DFT results

| Crystal | Space group | Case | expt. | Method | Remark | Formation energy [eV/atom] |
|---|---|---|---|---|---|---|
| K₃Ba₆Bi₂SbO₃ | C2/m | - | - | LAK | doubtful: it includes the strain energy of another functional's geometry | -1.62 |
| SbAl₆P₇ | R3m | - | - | r²SCAN | - | -0.53 |
| Cr₃GaC₂ | P6₃/mmc | - | - | r²SCAN | - | -0.08 |
| Ga₄In₄P₅As₃ | Pmm2 | - | - | GAM | - | -0.18 |
| alpha-AgSbS2 | C2/c | started as C2/c | AgSbS2 (phase not stated): formation enthalpy = -103 kJ/mol (298 K, EMF) | PET-OMat-S (machine-learned potential) | - | -0.20 |
| Nb₂MnIr₂NiAl₂ | P4̄m2 | - | - | GGA-PBEsol | - | -0.54 |
| NbIr₂Co | P4/mmm | - | - | RPA@r2SCAN | - | -0.47 |
| CdHgGe₂P₃As | P1 | - | - | r²SCAN | - | -0.08 |
| In₃Co₃V₂O₁₄ | Cm | - | - | PBE+U | - | -1.69 |
| ScAgZn₆ | Amm2 | - | - | r²SCAN | - | -0.12 |
| RbAu₂As | Cmcm | - | - | SCAN | doubtful: it includes the strain energy of another functional's geometry | -0.48 |
| Ru₂NiCuAl₆ | Amm2 | - | - | HSE | doubtful: it includes the strain energy of another functional's geometry | -0.56 |
| Fe₈GaC₄ | I4/m | - | - | MACE-MPA-0 (machine-learned potential) | - | 0.07 |
| InNbO₄ | Cc | - | - | BEEF-vdW | doubtful: it includes the strain energy of another functional's geometry | -2.23 |
| Ta₆NiPt | Pm3̄ | - | - | MS-PBEl | doubtful: it includes the strain energy of another functional's geometry | -0.28 |
| CoAu₇Si₂ | I4/mmm | - | - | r²SCAN | doubtful: the run may have ended in a false, metastable or unconverged electronic or spin state | 0.14 |
| Ba₄Hf₃RuO₁₂ | P4/mmm | - | - | SevenNet-l3i5 (machine-learned potential) | - | -2.96 |
| Sn₃GeS₄Se₄ | P2/m | - | - | PET-MAD-S 1.6+D3(BJ) (machine-learned potential) | - | -0.44 |
| Al3PAs2 | I-4m2 | - | - | GGA-PBEsol | - | -0.47 |
| Ti₃WCN₂ | Imm2 | - | - | r²SCAN | - | -1.22 |
| B₄NP₂As | P3m1 | - | - | HSE | doubtful: it includes the strain energy of another functional's geometry | -0.15 |
| CaLaY₂Te₄ | Imma | Imma order with 62% unlike pairs | - | GGA-PBEsol | - | -1.48 |
| In5B3As5Sb3 | R3m | - | - | r²SCAN | - | 0.26 |
| Li₂UO₄ | I4/mmm | - | Li2UO4 (Pnma): formation enthalpy = -1970 kJ/mol (298.15 K, solution calorimetry) | SevenNet-0 (machine-learned potential) | - | -2.61 |
| AsSeBr | P6₃mc | - | - | PBEsol+D3 | - | -0.48 |
| TiCoCuNi | F-43m | - | - | RPA@PBEsol | doubtful: it includes the strain energy of another functional's geometry | -0.06 |
| La₆SiPb₂ | Amm2 | - | - | SevenNet-l3i5 (machine-learned potential) | doubtful | -0.54 |
| WTi₃Se₈ | P6̄m2 | - | - | vdW-DF2 | - | -0.84 |
| Zr₂WNb₂C₅ | R3̄m | - | - | BEEF-vdW | doubtful: it includes the strain energy of another functional's geometry | -0.59 |
| Sc₂SbS | Pmmn | - | - | HSE | - | -1.51 |
| AuIF₆ | Fm3̄m | - | - | HSE | doubtful: it includes the strain energy of another functional's geometry | -1.17 |
| NiPt₃Se₄ | Fmmm | - | - | SevenNet-l3i5 (machine-learned potential) | - | -0.29 |